Computed values

Crystal & Symmetry & System & observed & Theory & Remark & Volume [Å³ per atom] \\
\hline
Ge$_{3}$S$_{2}$Te$_{4}$ & P3m1 & - & - & DFT-LDA & - & 24 \\
NbW3Se6Te2 & P-6m2 & +1.6% uniaxial strain along [1-100] & - & r²SCAN+D3(BJ) & - & 22 \\
L10 FePt & P4/mmm & - & volume = 13.70 Å³/atom (diffraction) & DFT (PBEsol) & - & 13 \\
Na$_{2}$CdCl$_{4}$ & C2/m & - & - & r2SCAN meta-GGA & - & 24 \\
α-quartz GeO$_{2}$ & P3$_{1}$21 & uniaxial strain ∥ [0001]: -3% & unstrained GeO2 (P3121): volume = 13.54 Å³/atom (298 K, diffraction) & HSE06 hybrid DFT & - & 14 \\
CeCuHf$_{2}$N$_{4}$ & Cmcm & +2.4% biaxial strain parallel to (001) & - & DFT (PBEsol) & - & 12 \\
AsBi$_{3}$Se$_{2}$Te$_{4}$ & Imm2 & - & - & DFT (PBEsol) & - & 29 \\
MoCrGaC & P-3m1 & - & - & r2SCAN meta-GGA & - & 12 \\
Sc$_{4}$In$_{2}$GaN$_{7}$ & I4mm & uniaxial strain ∥ [001]: +1.6% & - & PET-OMAD-S (machine-learned potential) & - & 11 \\
PdTi & Pm-3m & at 16 GPa & PdTi (Pm-3m) at ambient pressure: volume = 16.08 Å³/atom (diffraction) & BEEF-vdW & - & 15 \\
cubic CsPbCl$_{3}$ & Pm-3m & - & volume = 35.22 Å³/atom (diffraction) & AM05 & - & 36 \\
Sn5SSe3Te & I4mm & +2% uniaxial strain along [001] & - & DFT (PBEsol) & - & 27 \\
Zn4SSe2Te & Pmm2 & at 4 GPa & - & DFT (PBEsol) & - & 22 \\
rock salt SnTe & Fm-3m & uniaxial strain ∥ [111]: +1.5% & unstrained SnTe (Fm-3m): volume = 31.45 Å³/atom (diffraction) & vdW-DF-cx & - & 32 \\
Pb$_{2}$LaBiO$_{6}$ & C2/m & - & - & r2SCAN meta-GGA & - & 16 \\
VMo$_{8}$ & I4/mmm & +0.8% biaxial strain parallel to (001) & - & DFT-LDA & - & 15 \\
TiTa$_{2}$NiSi$_{4}$ & Pmm2 & under 6 GPa pressure & - & r2SCAN meta-GGA & doubtful: it relaxed to a cell whose proportions differ from the given one's by over 8% & 14 \\
KScSe$_{2}$ & P4/mbm & - & - & r2SCAN meta-GGA & - & 29 \\
HgPb$_{3}$S$_{3}$Se & R3m & - & - & SevenNet-l3i5 (machine-learned potential) & - & 26 \\
delafossite AgGaO$_{2}$ & R-3m & +0.75% biaxial strain parallel to (0001) & unstrained AgGaO2 (Pna21): volume = 13.59 Å³/atom (293 K, diffraction) & r2SCAN meta-GGA & - & 12 \\
WGe$_{2}$ & I4/mmm & +2.4% biaxial strain parallel to (110) & - & HSE12s & - & 15 \\
Na$_{2}$TeCl$_{4}$Br$_{2}$ & I4/mmm & - & - & r2SCAN meta-GGA & - & 29 \\
SbSe$_{2}$ & C2/m & +2% biaxial strain parallel to (001) & - & r²SCAN+D3(BJ) & - & 28 \\
FrCsAu6Se4 & C2/m, No. 12 & +2.4% (010) biaxial strain & - & r2SCAN meta-GGA & doubtful: it relaxed to a cell whose proportions differ from the given one's by over 8% & 33 \\